* Mg3MoN4 (I-42m): r2SCAN volume 12.8 Å³ per atom
* calcium hydride iodide (P4/nmm): HSE06+D3 volume 22.1 Å³ per atom; vs experiment: volume 24.70 Å³/atom (diffraction)
* LiMg2Ga2 (P4/mbm): r2SCAN volume 19.4 Å³ per atom
* Sn2PS (P4/mmm): r2SCAN volume 22.8 Å³ per atom